compound  space group  case  method  calculated minimum direct band gap [eV]  measured
PtGeS2Se  C2/m  -  DD-RSH-CAM  1.869  -
ordered In0.5Ga0.5N  P3m1  -3% uniaxial strain along [0001]  GW (G0W0 from PBEsol)  1.264  In0.5Ga0.5N (alloy, wurtzite, P63mc): band gap = 1.75 eV (film, 295 K, optical absorption)
lanthanum lutetium oxide  P-6m2  -  DFT-HSE06  3.509  LaLuO3 (Pnma): optical gap = 5.6 eV (at an unstated temperature, on a single crystal)
ordered Sc0.4In0.2Al0.4N  C2/m  +2% biaxial strain in the (001) plane  HISS  3.785  -
SnGa4O8  C2/m  -  DFT-r2SCAN  2.932  -
ordered Zr0.25Ti0.25Hf0.5O2  Immm  -  WC  2.649  -
AlGe2Sb  I-42d  +0.8% biaxial strain in the (001) plane  LAK  0.426  -
ordered NaIn0.5Ga0.5S2  I-42m  -  DFT-HSE06  2.753  -